| compound | space group | system | theory | remark | result | experiment |
|---|---|---|---|---|---|---|
| cuprite red copper oxide | - | 5 GPa | GW (G₀W₀@PBE) | - | calculated band-gap energy 1.07 eV | Cu2O (Pn-3m) at ambient pressure: band gap 2.2 eV (0 K) |
| bcc strontium | - | - | PET-OMAD-S (machine-learned potential) | - | volume 51.1 Å^3/atom | Sr (Fm-3m): volume 56.32 Å³/atom (diffraction) |
| Ti-Al-Ru compound TiAl2Ru3 | P4/mmm, no. 123 | - | MACE-MPA-0 (machine-learned potential) | - | bulk modulus 204 GPa | - |
| Rb4I3Cl | Pm-3m | - | PBEsol0 | doubtful: it includes the strain energy of another functional's geometry | mixing energy relative to RbCl and RbI in the Fm-3m structure 32.48 meV atom⁻¹ | - |
| bcc elemental tantalum | - | - | GGA-PBE | - | volume 18.3 Å^3/atom | volume 18.06 Å³/atom (diffraction) |
| LiBiSe2 | R-3m | - | PET-OMAD-S (machine-learned potential) | without LO-TO splitting | highest-frequency Γ mode without LO–TO splitting 235 cm⁻¹ | - |
| GaAl2PN2 | Cm | - | GGA-PBE | - | hole conductivity effective mass (directional harmonic mean) 0.393 m₀ | - |
| KTaO3 | Pm-3m | at 2 GPa | AM05 | - | calculated direct band gap 2.711 eV | KTaO3 (Pm-3m) at ambient pressure: smallest direct gap 4.35 eV (single crystal, spectroscopic ellipsometry) |
| bcc elemental sodium | - | - | PBEsol+SOC | - | near-Fermi-level density of states (DOS, window half-width ≈ 0.2 eV) 0.457 states/eV per atom; average vF 10.65 10⁵ m/s | - |
| NaYSe2 (sodium yttrium selenide) | R-3m, no. 166 | biaxially strained by -0.8% in the (0001) plane | revPBE | - | strain energy 1.014 meV atom⁻¹; average of the two in-plane principal stresses (tension taken as positive) -0.745 GPa | - |
| zinc-blende gallium monoarsenide | F-43m, no. 216 | 4 GPa | GW (G₀W₀@PBE) | - | calculated direct band gap 1.450 eV | GaAs (F-43m) at ambient pressure: band gap 1.35 eV (direct) |
| D022 tantalum trialuminide | I4/mmm, no. 139 | - | r²SCAN | - | heat of formation -0.37 eV per atom | formation enthalpy -26.1 kcal/mol (298 K) |
| Pt-Al compound Pt2Al3 | P-3m1, no. 164 | 20 GPa | LDA | - | near-Fermi-level density of states (DOS, window half-width ≈ 0.2 eV) 0.164 states/eV per atom | - |
| YN | Fm-3m | on the lattice of ScN | r²SCAN | doubtful | near-Fermi-level density of states (DOS, window half-width ≈ 0.2 eV) 0.020 states/eV per atom | - |
| Ca3AsCl3 | Pm-3m | on the lattice of Ca3PCl3 | PET-MAD-S 1.6 (machine-learned potential) | - | isotropic shear modulus μ (Hill approximation) 29.88 GPa; Hill Young's modulus EH 73.33 GPa; c11 107.4 GPa; c12 13.51 GPa; c44 21.90 GPa; ν (Hill average) 0.227 | - |
| cubic boron nitride | - | 8 GPa | GGA-PBEsol | - | volume 5.8 Å^3/atom | BN (F-43m) at ambient pressure: volume 5.91 Å³/atom (diffraction) |
| W-Rh-Al compound W2RhAl5 | P4/mmm, no. 123 | - | optB86b-vdW | - | near-Fermi-level density of states (DOS, window half-width ≈ 0.2 eV) 0.652 states/eV per atom | - |
| trigonal trimagnesium diantimonide | - | 1 GPa | PET-MAD-S 1.6 (machine-learned potential) | - | average lattice thermal conductivity at 300 K 1.717 W/(m·K); 300 K lattice thermal conductivity (LTC) transverse to the c axis 1.623 W/(m·K); c-axis component of the lattice thermal conductivity tensor at 300 K 1.905 W/(m·K); isotopically pure lattice thermal conductivity κ_pure at 300 K, averaged over x, y and z 1.732 W/(m·K) | Mg3Sb2 (P-3m1) at ambient pressure: thermal conductivity 2.08 W/(m K) (295 K), thermal conductivity 1.55 W/(m K) (single crystal, in the basal plane, steady state below 300 K), thermal conductivity 1.4 W/(m K) (300 K) |
| Ti | Fm-3m | - | GGA-PBEsol | - | a 4.056 Å; crystallographic density Dx 4.763 g/cm3; average nearest-neighbor distance ⟨dNN⟩ 2.868 Å; shortest Ti nearest-neighbour distance 2.868 Å; distance from Ti to its farthest first-shell neighbor 2.868 Å | Ti (fcc, Fm-3m): a = 4.02 Å (film, nanostructure, nanocrystalline, initial growth stage, ion-beam sputtered); Ti (phase not stated): density 4510 kg/m³ (100 K) |
| B1 Ga1 P1 Sb1 | P3m1, no. 156 | biaxially strained by +2% in the (0001) plane | GGA-PBEsol | - | ε⊥ (normal to the (0001) plane) -0.419 % | - |
| Y-Pt-Sn compound YPt2Sn | Fm-3m, no. 225 | - | GGA-PBEsol | - | crystallographic density Dx 13.04 g/cm3; average nearest-neighbor distance ⟨dNN⟩ 2.913 Å; a 6.728 Å; mean bond length between the Pt site and its 8 nearest neighbours 2.913 Å | - |
| wurtzite aluminium nitride | - | - | GW (G₀W₀@PBEsol) | - | calculated band-gap energy 5.76 eV | band gap 6.0 eV (wurtzite, 300 K) |
| cobalt monotelluride | P63/mmc, no. 194 | - | GGA-PBEsol | - | room-temperature resistivity 18.3 μΩ-cm | - |
| Heusler ScPd2Sn | - | - | vdW-DF2 | - | calculated band-gap energy 0.00 eV | band gap 0 eV (a metal, no gap) |